formula & symmetry & case & functional & remark & result & expt. \\
\hline
Pd3V2S8 & P-3m1 & - & r2SCAN+rVV10 & - & single-axis rms displacement u_rms (Pd, 298 K) 0.124 Å; single-axis rms displacement u_rms (V, 298 K) 0.122 Å; single-axis rms displacement u_rms (S, 298 K) 0.137 Å & - \\
BaSn2O3 & C2/c & - & r2SCAN with spin–orbit coupling & - & intrinsic Seebeck coefficient at 900 K -68 μV/K & - \\
PtSe2 & R-3m & absolute temperature 300 K & r2SCAN+rVV10 & - & single-grain lattice thermal conductivity κl (a axis, 100 nm grain) 30 W/(m·K); intragrain lattice thermal conductivity along b for a grain size of 100 nm 30 W/(m·K); c-axis lattice thermal conductivity of a single 100 nm grain 0.89 W/(m·K) & - \\
Zn2Si2AsP3 & C2 & - & r2SCAN meta-GGA & - & highest polar LO phonon frequency 505 cm^-1 & - \\
melilite-type Eu2MgSi2O7 & - & - & r2SCAN meta-GGA & - & total magnetic moment per atom 1.17 μB per atom & saturation moment per atom 1.1 μB (powder, M(H) up to 9 T at 1.8 K) \\
Sr3MoO6 & P21/c & negative charge carriers (e⁻) & HSE06 with spin–orbit coupling & - & S (900 K, doping 1e+18 cm⁻³) -743 μV/K; S (900 K, doping 1e+19 cm⁻³) -545 μV/K; S (900 K, doping 1e+20 cm⁻³) -349 μV/K; S (900 K, doping 1e+21 cm⁻³) -165 μV/K & - \\
stannite Cu2ZnSiTe4 & I-42m & - & r2SCAN meta-GGA & - & root mean square displacement (RMSD) of silicon atoms along a single axis at 0 K 5.0 pm; root mean square displacement (RMSD) of silicon atoms along a single axis at 300 K 9.5 pm; root mean square displacement (RMSD) of copper atoms along a single axis at 0 K 5.1 pm; root mean square displacement (RMSD) of copper atoms along a single axis at 300 K 12.5 pm; root mean square displacement (RMSD) of zinc atoms along a single axis at 0 K 5.0 pm; root mean square displacement (RMSD) of zinc atoms along a single axis at 300 K 11.9 pm & - \\
Sc2S3 & Fddd & - & r2SCAN meta-GGA & - & average linear thermal expansion coefficient at 1000 K 11.9 10⁻⁶/K; average linear thermal expansion coefficient at 1300 K 11.9 10⁻⁶/K & - \\
Ag4(SO4)Te & P213 & - & r2SCAN meta-GGA & signs depend on the cell's orientation & electro-optical coefficient r41 2.24 pm/V & - \\
MnCoIrSi & F-43m & - & r2SCAN meta-GGA & - & vibrational Helmholtz free energy at 50 K 41 meV atom⁻¹; vibrational Helmholtz free energy at 100 K 39 meV atom⁻¹; vibrational Helmholtz free energy at 200 K 26 meV atom⁻¹; vibrational Helmholtz free energy at 298 K 3 meV atom⁻¹; vibrational Helmholtz free energy at 600 K -109 meV atom⁻¹; vibrational Helmholtz free energy at 1000 K -317 meV atom⁻¹ & - \\
perovskite KMgF3 & Pm-3m & - & r2SCAN meta-GGA & - & high-frequency dielectric constant 2.03; vibrational part of the static dielectric constant 4.12; refractive index (RI) 1.42; double refraction 0.000; normal-incidence reflectance below the band gap 0.031; electronic polarisability 3.84 Å³ per formula unit & electronic permittivity 1.85 (single crystal, infrared reflectivity at room temperature), refractive index 1.392 (at 589 nm) \\
Rb3BiO3 & P213 & absolute temperature 300 K & r2SCAN meta-GGA & - & median phonon MFP for thermal transport 17 nm; median speed of heat-carrying phonons 1.3 km s⁻¹; median heat-carrier lifetime 9.9 ps & - \\